{"formula": "Ta3CN2", "sg": "#187", "case": "substitutional vanadium impurity at the Ta site (next to 6 N), sublattice concentration 1/12", "xc": "PBE", "lattice parameter a [Å]": 2.974, "unit-cell edge length c [Å]": 8.606, "mean dopant–neighbour distance over the 6 closest atoms [Å]": 2.198, "relative change in volume per atom [%]": -1.456}
{"formula": "Bi2O2Se", "sg": "I4/mmm", "case": "neutral Bi vacancy, 25-atom cell", "xc": "PBEsol+D3", "theoretical largest Eg near the Fermi energy [eV]": 1.166, "theoretical electronic gap between occupied and empty levels [eV]": 0.000}
{"formula": "FeB-type titanium monosilicide", "case": "neutral antisite Ti on the Si sublattice, simulation box of 32 atoms", "xc": "PBE", "N(E) within ~0.4 eV of EF [states/eV per atom]": 0.558}
{"formula": "In5As2Sb3", "sg": "#119", "case": "(100) surface, 4.6-Å-thick slab", "xc": "LDA", "E_vac − E_CBM [eV]": 4.17}
{"formula": "fct CoPt", "case": "(110) surface, 3.8-Å-thick slab", "xc": "PBE", "specific surface energy [J/m2]": 2.10}
{"formula": "InAl3N4", "sg": "#156", "case": "neutral In vacancy, pure-element reservoirs, 32-atom supercell", "xc": "PET-OMat-S (machine-learned potential)", "defect formation energy [eV]": 4.97}
{"formula": "α-ZrSi", "sg": "Pnma", "case": "(001) surface, 5.3 Å film", "xc": "r2SCAN+rVV10", "N(E) within ~0.2 eV of EF [states/eV per atom]": 0.928}
{"formula": "Ta", "sg": "Im-3m", "case": "(110) surface, 16.4 Å film", "xc": "MACE-MPA-0 (machine-learned potential)", "specific surface energy [J/m2]": 2.21, "experiment": "Ta (Im-3m): mean surface energy 2.5 J/m² (solid at melting point)"}
{"formula": "In3GaSe4", "sg": "#8", "xc": "MACE-MPA-0+D3(BJ) (machine-learned potential)", "volume [A^3/atom]": 28.9}
{"formula": "SnSi2Ge3", "sg": "#44", "xc": "SevenNet-0 (machine-learned potential)", "remark": "without LO-TO splitting", "top zone-centre optical mode [1/cm]": 336}
{"formula": "CoNi3Ge2Si2", "sg": "#6", "xc": "PBE", "N(E) within ~0.4 eV of EF [states/eV per atom]": 0.356}
{"formula": "Sb2Se2Te", "sg": "R3m", "case": "sheet, 2 layers", "xc": "HSE06@PBE", "remark": "doubtful", "ionization energy [eV]": 5.49}
{"formula": "wurtzite aluminum nitride", "sg": "#186", "case": "(10-10) surface, 13.5-Å-thick slab", "xc": "HSE06@PBE", "E_vac − E_CBM [eV]": 2.62, "experiment": "AlN (P63mc): electron affinity 1.9 eV"}
{"formula": "orthorhombic MgSiN2", "sg": "Pna21", "case": "Al substituting for Si, 25% Al", "xc": "PBEsol", "remark": "doubtful: the moment doesn't fit the electron count, so bands are partly filled on this k-mesh", "theoretical largest Eg near the Fermi energy [eV]": 3.760, "theoretical electronic gap between occupied and empty levels [eV]": 0.000, "experiment": "undoped MgSiN2 (wurtzite-type superstructure, orthorhombic, Pna21): band gap 5.6 eV (powder, X-ray absorption and emission spectroscopy)"}
{"formula": "NbWTe4", "sg": "#187", "xc": "LDA", "N(E) within ~0.4 eV of EF [states/eV per atom]": 0.473}
{"formula": "Mg2Cd3ZnTe6", "sg": "#21", "xc": "PBE", "lattice parameter a [Å]": 6.514, "b [Å]": 19.55, "unit-cell edge length c [Å]": 6.493}